Task: estimate the optB88-vdW result for MnP-type RhGe (remark: doubtful: it includes the strain energy of another functional's geometry).
Answer: ΔH_f -0.40 eV/atom
Experiment gives RhGe (Pnma) a formation enthalpy of -110 kJ/mol, or -0.59 eV per atom (by direct synthesis calorimetry).